1. BaSnWO6 [P312]: LDA (remark: without LO-TO splitting) highest zone-center phonon frequency 782 cm⁻¹
2. Sr2AgGa [Amm2, orthorhombic]: BEEF-vdW (remark: doubtful: it relaxed to a cell whose proportions differ from the given one's by over 8%) volume 32.8 Å³ per atom
3. Mg2GeO4 (magnesium orthogermanate) [I-42m, tetragonal]: OFR2 mean electron effective mass 0.39 electron masses
4. YAu2Ge2 [I4/mmm]: PET-OMat-S (machine-learned potential) volume 20.3 Å³ per atom
5. ordered Ba2Se0.5S2.5 [Cm, monoclinic]: HSE (remark: doubtful: it includes the strain energy of another functional's geometry) energy of mixing from Ba2Se3 and Ba2S3 in the Cmc21 structure 5.871 meV/atom
6. ZrS2 (zirconium(IV) sulfide) [P21/c, monoclinic]: PET-OMAD-S (machine-learned potential) highest zone-centre vibration of the computed cell 384.1 cm⁻¹
7. SrRhSi6 [P4/mmm, tetragonal]: HSE12s density of states within about 0.2 eV of the Fermi level 0.152 states/eV per atom
8. CaLuLiS3 [C2/m]: WC (remark: doubtful: it includes the strain energy of another functional's geometry) formation energy -2.07 eV per atom
9. YClIBr [C2, monoclinic]: LDA mean electron effective mass 0.99 electron masses
10. SrMg4Sc [F-43m, cubic], [110] axis strained uniaxially by +1.6%: HSE (remark: without LO-TO splitting) highest zone-center phonon frequency 315 cm⁻¹
11. B2Al2NP3 [C2, monoclinic]: GGA-PBEsol shear modulus (Hill average) 85.53 GPa, Young's modulus (Hill average) 213.9 GPa, Poisson's ratio (Hill average) 0.250, Vickers hardness (empirical estimate) 12.92 GPa, longitudinal speed of sound in a polycrystal 9.455 km/s, transverse speed of sound in a polycrystal 5.457 km/s
12. 3R-MoSSe [R3m, rhombohedral], under biaxial strain of +1.5% in the (0001) plane: r2SCAN+D3(BJ) strain normal to the (0001) plane -0.855 %
13. purple plague (AuAl2) [Fm-3m, cubic], under biaxial strain of +1.2% in the (001) plane: SevenNet-l3i5 (machine-learned potential) volume 18.7 Å³ per atom [measured: unstrained AuAl2 (Fm-3m): volume 18.00 Å³/atom (diffraction)]
14. Mg2SO [Cmmm, orthorhombic], [010], [100] shear strain component = +1.8%: r2SCAN+D3(BJ)-ATM energy relative to the unstrained cell 0.245 meV/atom, shear stress 0.257 GPa
15. LiAgIn2Se4 [I-4]: GGA-PBEsol bulk modulus 41 GPa
16. HfAu4Si [Cmmm, orthorhombic], same cell size and shape as HfAu4Ga: HSE density of states within about 0.2 eV of the Fermi level 0.164 states/eV per atom
17. YNbSi [P4/nmm, tetragonal]: r²SCAN (remark: without LO-TO splitting) highest zone-center phonon frequency 311 cm⁻¹
18. CoMgSb [F-43m, cubic]: GGA-PBEsol bulk modulus 99 GPa
19. Ni2Ge (dinickel germanide) [P63/mmc, hexagonal], under biaxial strain of +2% in the (0001) plane: GGA-PBEsol density of states within about 0.2 eV of the Fermi level 0.620 states/eV per atom, energy relative to the unstrained cell 12.32 meV/atom, mean in-plane stress, positive in tension 8.337 GPa
20. SnSeTe [P63mc, hexagonal], same cell size and shape as TiSeTe: r2SCAN+rVV10 (remark: without LO-TO splitting) highest zone-center phonon frequency 243 cm⁻¹
21. As4Te3 [R-3m, rhombohedral], under 1.5 GPa: HSE06+D3(BJ) density of states within about 0.2 eV of the Fermi level 0.081 states/eV per atom
22. TiNiIrSn [I-4m2]: HISS largest spin moment on one atom 0.846 μB
23. HfTiMoNi [P4mm]: TM formation energy -0.24 eV per atom
24. Na2AgAuF8 [Fmmm]: GGA-PBEsol transverse speed of sound in a polycrystal 1.852 km/s, elastic Debye temperature 256.2 K
25. NbMo7 [P4/mmm, tetragonal]: AM05 volume 15.5 Å³ per atom
26. LaTaAs2 [R-3m, rhombohedral]: rev-vdW-DF2 formation energy -0.84 eV per atom
27. GaInAsSb [P3m1], +1.5% biaxial strain in the (11-20) plane: PET-MAD-S 1.6 (machine-learned potential) energy relative to the unstrained cell 4.006 meV/atom, mean in-plane stress, positive in tension 1.487 GPa
28. BaCu2HfS4 [I222], +2.4% uniaxial strain along [100], other dimensions held: GW (G0W0@r2SCAN) computed smallest direct gap 2.493 eV
29. Y2NO [R-3m, rhombohedral], same cell size and shape as Sc2NO: GGA-PBEsol resistivity times mean free path, ρλ (in the basal plane) 10.64 10⁻¹⁶ Ω m², resistivity times mean free path, ρλ (along c) 10.28 10⁻¹⁶ Ω m²
30. Ca2PdNiZn [Imm2, orthorhombic], under biaxial strain of +1.5% in the (001) plane: HSE12s density of states within about 0.2 eV of the Fermi level 0.353 states/eV per atom, energy relative to the unstrained cell 2.540 meV/atom, mean in-plane stress, positive in tension 1.322 GPa
31. BaCdLa2O5 [Immm, orthorhombic]: r²SCAN hole mass (harmonic mean over directions) 1.070 m_e
32. Mo3GeSi2 [P4/mmm], on the lattice of Ru3GeSi2: TM density of states within about 0.2 eV of the Fermi level 0.938 states/eV per atom